Calculated properties

Formula & Symmetry & System & Method & Result & experiment \\
\hline
Zn3BeS4 & I-42m & - & a learned potential, harmonic, on a structure that the potential relaxed and DFT didn't & lowest zone-center optical phonon frequency (MLIP, imaginary shown as negative) 104 1/cm; highest zone-centre mode wavenumber from an ML force field neglecting LO/TO splitting 535 1/cm; lowest cell-doubling zone-boundary phonon frequency (MLIP, imaginary modes shown as negative) 76 1/cm; largest imaginary phonon frequency from a machine-learning potential (given as negative, 0 if none) 0 1/cm; highest phonon wavenumber calculated with a machine-learning force field 576 1/cm; mean phonon frequency ⟨ω⟩ (MLIP) 264 1/cm & - \\
chalcopyrite AgGaSe2 & I-42d & element: Se & a learned potential, harmonic, on a structure that the potential relaxed and DFT didn't & lowest zone-center optical phonon frequency (MLIP, imaginary shown as negative) 24 1/cm; highest zone-centre mode wavenumber from an ML force field neglecting LO/TO splitting 253 1/cm; lowest cell-doubling zone-boundary phonon frequency (MLIP, imaginary modes shown as negative) 25 1/cm; largest imaginary phonon frequency from a machine-learning potential (given as negative, 0 if none) 0 1/cm; highest phonon wavenumber calculated with a machine-learning force field 282 1/cm; mean phonon frequency ⟨ω⟩ (MLIP) 145 1/cm & highest zone-centre phonon = 252.1 cm⁻¹ (polarised infrared spectroscopy) \\
Y2CuGe3 & Fmmm & - & a learned potential, harmonic, on a structure that the potential relaxed and DFT didn't & lowest zone-center optical phonon frequency (MLIP, imaginary shown as negative) 46 1/cm; highest zone-centre mode wavenumber from an ML force field neglecting LO/TO splitting 303 1/cm; lowest cell-doubling zone-boundary phonon frequency (MLIP, imaginary modes shown as negative) 53 1/cm; largest imaginary phonon frequency from a machine-learning potential (given as negative, 0 if none) 0 1/cm; highest phonon wavenumber calculated with a machine-learning force field 305 1/cm; mean phonon frequency ⟨ω⟩ (MLIP) 158 1/cm & - \\
Fe2P2O7 & P-1 & - & a learned potential, harmonic, on a structure that the potential relaxed and DFT didn't & lowest zone-center optical phonon frequency (MLIP, imaginary shown as negative) 76 1/cm; highest zone-centre mode wavenumber from an ML force field neglecting LO/TO splitting 1153 1/cm; lowest cell-doubling zone-boundary phonon frequency (MLIP, imaginary modes shown as negative) -30 1/cm; largest imaginary phonon frequency from a machine-learning potential (given as negative, 0 if none) -30 1/cm; highest phonon wavenumber calculated with a machine-learning force field 1232 1/cm & - \\